{"compound": "TiZrO3", "space_group": "Pca2_1", "method": "r2SCAN+U", "enthalpy of formation [eV per atom]": -3.3}
{"compound": "RuTi2Si", "space_group": "P31m", "method": "r2SCAN meta-GGA", "D_calc [g cm⁻³]": 6.33, "energy above the convex hull of competing phases [meV per atom]": 29, "energy of cohesion [eV per atom]": 5.91, "N(EF) [per eV per atom]": 0.33}
{"compound": "CoSrN", "space_group": "Cmcm", "method": "r2SCAN meta-GGA", "K0 [GPa]": 70}
{"compound": "γ-CuI", "method": "derived from r2SCAN and from the RPA on formation and cohesion (on r2SCAN's orbitals)", "ΔEf(RPA) − ΔEf(DFT) [eV per atom]": -0.14}
{"compound": "RuSi3", "space_group": "P1", "method": "r2SCAN meta-GGA", "D_calc [g cm⁻³]": 4.95, "energy above the convex hull of competing phases [meV per atom]": 90, "energy of cohesion [eV per atom]": 5.41}
{"compound": "VAs", "space_group": "Cmcm", "method": "r2SCAN meta-GGA", "magnetic moment per atom [Bohr magnetons per atom]": 0.0}
{"compound": "MoAu2O4", "space_group": "P4_2/mcm", "method": "r2SCAN meta-GGA", "enthalpy of formation [eV per atom]": -1.1}
{"compound": "Nb2MgN4", "space_group": "Cmcm", "method": "r2SCAN meta-GGA", "magnetic moment per atom [Bohr magnetons per atom]": 0.0}
{"compound": "In4AlN5", "space_group": "P3m1", "method": "r2SCAN meta-GGA", "D_calc [g cm⁻³]": 6.35, "energy above the convex hull of competing phases [meV per atom]": 80, "energy of cohesion [eV per atom]": 4.04}
{"compound": "WGa2N4", "space_group": "P4_122", "method": "r2SCAN meta-GGA", "computed direct band gap [eV]": 0.17}
{"compound": "RhOF", "space_group": "P2_1/c", "method": "r2SCAN meta-GGA", "enthalpy of formation [eV per atom]": -1.3}
{"compound": "IrBaTe3", "space_group": "Cmcm", "method": "r2SCAN meta-GGA", "volume per atom [Å³/atom]": 30}
{"compound": "AuHgTe2", "space_group": "P2_1/c", "method": "HSE06 hybrid DFT", "computed bandgap [eV]": 0.0}
{"compound": "CoCuO2", "space_group": "P6_3/mmc", "method": "r2SCAN+U", "D_calc [g cm⁻³]": 6.52, "energy above the convex hull of competing phases [meV per atom]": -16}
{"compound": "ZrBeTe", "space_group": "Cmcm", "method": "r2SCAN meta-GGA", "magnetic moment per atom [Bohr magnetons per atom]": 0.0}
{"compound": "In3YO3", "space_group": "I4_132", "method": "r2SCAN meta-GGA", "volume per atom [Å³/atom]": 18}
{"compound": "cubic perovskite ZrBaO3", "method": "r2SCAN meta-GGA", "enthalpy of formation [eV per atom]": -3.6, "lab value": "formation enthalpy -423.2 kcal/mol, or -3.67 eV/atom (298 K)"}
{"compound": "ThCrS3", "space_group": "Pnma", "method": "r2SCAN meta-GGA", "D_calc [g cm⁻³]": 6.07, "energy of cohesion [eV per atom]": 5.41}
{"compound": "ilmenite-type NbNaO3", "space_group": "R-3", "method": "DFT (PBEsol)", "computed direct band gap [eV]": 4.14, "lab value": "NbNaO3 (Pbcm): smallest direct gap 4.45 eV (295 K, spectroscopic ellipsometry)"}
{"compound": "Cu2BO6N", "space_group": "C2", "method": "a test of r2SCAN+U's magnetic order (no splitting calculated)", "remark": "not an altermagnet", "HSE06 mean altermagnetic band splitting [eV]": 0.000}
{"compound": "Rb2FrAs", "space_group": "Cmcm", "method": "r2SCAN meta-GGA", "D_calc [g cm⁻³]": 4.76}
{"compound": "Tc2In2O7", "space_group": "Fd-3m", "method": "r2SCAN meta-GGA", "enthalpy of formation [eV per atom]": -1.7}
{"compound": "In2GdO4", "space_group": "C2/m", "method": "r2SCAN meta-GGA", "maximum local magnetic moment [μB]": 6.83, "saturation magnetization [T]": 0.00, "magnetic energy difference ΔE = E_other − EFM (lowest-energy other order) [meV per magnetic atom]": -2}
{"compound": "Ti3SiO6", "space_group": "P-1", "method": "r2SCAN+U", "magnetic moment per atom [Bohr magnetons per atom]": 0.0}